compound  symmetry  system  method  remark  result  experiment
Cu2InScO4  P-3m1  -  SCAN  -  calculated band gap 1.0 eV  -
γ-CuI  F-43m  -  GFN1-xTB (tight binding)  -  volume 30 Å³ per atom  volume = 29.08 Å³/atom (diffraction)
LaCl3  -  isolated sheet  hybrid DFT (HSE06)  -  electron affinity 2.6 eV  -
tsumoite (BiTe)  -  (0001) biaxial strain, ε = +2.4%  PET-OMat-S+D3(BJ) (machine-learned potential)  -  volume 34 Å³ per atom  unstrained BiTe (P-3m1): volume = 33.94 Å³/atom (diffraction)
CdScS2Cl  P2/m  -  PET-MAD-S 1.6 (machine-learned potential)  -  volume 23 Å³ per atom  -
cubic SrF2  -  (110) biaxial strain, ε = -0.5%  DFT (r2SCAN)  without LO-TO splitting  highest zone-center phonon frequency 295 cm⁻¹  unstrained SrF2 (fluorite, Fm-3m): highest zone-centre phonon = 383 cm⁻¹ (300 K)
Mg2Al5  I4/mmm  under uniaxial strain of +2.4% in the [110] direction, other dimensions fixed  MEAM (force field)  -  energy relative to the unstrained cell 2.714 meV/atom; uniaxial stress, positive in tension 1.936 GPa  -
Zn2SnSiO6  R3  (0001) biaxial strain, ε = +1.2%  HSE06@PBE  -  calculated smallest direct gap 4.145 eV  -
matlockite-type BiOI  -  (001) biaxial strain, ε = -0.8%  PBE+D3(BJ)  -  energy relative to the unstrained cell 1.361 meV/atom; mean in-plane stress, positive in tension -1.042 GPa  -
TiMo2Al  Fm-3m  same cell size and shape as TiRu2Al  DFT (LDA)  -  density of states within about 0.2 eV of the Fermi level 1.190 states/eV per atom; mean Fermi velocity 3.648 10⁵ m/s  -
Co3NiSi4  R3  pressure: 6 GPa  RPBE  -  density of states within about 0.2 eV of the Fermi level 0.383 states/eV per atom  -
MgZnO2  I-42d  -  PBE+D3(BJ)  -  elastic constant C33 165.6 GPa; elastic constant C44 70.79 GPa  -
MgCdAlGa3S8  R3m  -  MACE-MPA-0 (machine-learned potential)  -  elastic constant C44 24.21 GPa; Poisson's ratio (Hill average) 0.342; longitudinal speed of sound in a polycrystal 5.587 km/s; transverse speed of sound in a polycrystal 2.737 km/s; elastic Debye temperature 337.1 K  -
ZrPtSe2Te2  -  isolated sheet, strained +3% along both in-plane axes  WC  -  calculated smallest direct gap 0.748 eV  -
Na2V3S6Te  P-62m  shear strain of +3.38% between the [0001] and [1-100] directions  DFT (r2SCAN)  -  density of states within about 0.4 eV of the Fermi level 0.418 states/eV per atom; energy relative to the unstrained cell 0.687 meV/atom; shear stress 0.334 GPa  -
Mg2SnSiO6  R3  -  DFT (r2SCAN)  -  formation energy -2.6 eV per atom  -
Co7SnO12  R-3  -  PBE+U  -  formation energy -1.2 eV per atom  -
MgCd3Zn2Te6  P3m1  (0001) biaxial strain, ε = +2%  PBEsol+D3  -  calculated smallest direct gap 1.015 eV  -
FeMn2SnO6  R3  -  DFT (PBE)  not the ground state; doubtful  net magnetic moment 1.2 μB per atom  -
SnSiO4  C2  +2.4% biaxial strain in the (010) plane, other dimensions held  mBJ  -  mean electron effective mass 0.88 electron masses  -
In3P2As  I-4m2  -  MACE-MPA-0 (machine-learned potential)  -  formation energy -0.2 eV per atom  -
AlGa2Sb3Se9  -  isolated sheet  DFT (r2SCAN)  doubtful  electron affinity 5.0 eV  -
GeSi7  R3  (0001) biaxial strain, ε = -1%  PET-OMAD-S (machine-learned potential)  -  energy relative to the unstrained cell 1.328 meV/atom; mean in-plane stress, positive in tension -1.159 GPa  -
CdI2-type MgI2  P-3m1  +1.2% biaxial strain in the (0001) plane  DFT (LDA)  -  mean electron effective mass 0.46 electron masses  -